Calculated properties

DFT-r2SCAN gives hexagonal GeNb3O6 (P63/mcm, hexagonal) (remark: has imaginary modes; without LO-TO splitting) a maximum zone-center phonon frequency (no LO-TO splitting) of 665 1/cm.
DFT-r2SCAN gives orthorhombic CaYO(BO3) (Pnma, orthorhombic) (remark: without LO-TO splitting) a maximum zone-center phonon frequency (no LO-TO splitting) of 1346 1/cm.
PBEsol+U predicts that monoclinic Ca2GaIrO6 (C2/m, monoclinic) (remark: without LO-TO splitting) has a maximum zone-center phonon frequency (no LO-TO splitting) of 757 1/cm.
DFT-r2SCAN gives cubic PtGeTe (P213, cubic) (remark: without LO-TO splitting) a maximum zone-center phonon frequency (no LO-TO splitting) of 219 1/cm.
r2SCAN+U predicts that triclinic AlTi2VO6 (P1, triclinic) (remark: without LO-TO splitting) has a maximum zone-center phonon frequency (no LO-TO splitting) of 684 1/cm.
DFT-r2SCAN gives monoclinic Sr2LaRhO6 (P21/c, monoclinic) (remark: has imaginary modes; without LO-TO splitting) a maximum zone-center phonon frequency (no LO-TO splitting) of 689 1/cm.
DFT-r2SCAN predicts that monoclinic BaP3 (C2/m, monoclinic) (remark: without LO-TO splitting) has a maximum zone-center phonon frequency (no LO-TO splitting) of 436 1/cm.
DFT-r2SCAN predicts that tetragonal Sn3O4 (P42/mbc, tetragonal) (remark: without LO-TO splitting) has a maximum zone-center phonon frequency (no LO-TO splitting) of 621 1/cm. Experimentally, Sn3O4 (monoclinic, P21/c) has a highest zone-centre phonon of 700 cm⁻¹ (film, 295 K, Raman).
r2SCAN+U+rVV10 gives RbVBr3 (P63/mmc) (remark: without LO-TO splitting) a maximum zone-center phonon frequency (no LO-TO splitting) of 257 1/cm.
DFT-r2SCAN predicts that wolframite-type ZnMoO4 (remark: without LO-TO splitting) has a maximum zone-center phonon frequency (no LO-TO splitting) of 878 1/cm. In the lab, it shows a highest zone-centre phonon of 878 cm⁻¹ (powder, FT-Raman).
DFT-r2SCAN predicts that tetragonal LaRhP (I41md, tetragonal) (remark: without LO-TO splitting) has a maximum zone-center phonon frequency (no LO-TO splitting) of 316 1/cm.
DFT-r2SCAN gives orthorhombic LiZn(CO3)(OH) (Pmn21, orthorhombic) (remark: without LO-TO splitting) a maximum zone-center phonon frequency (no LO-TO splitting) of 3504 1/cm.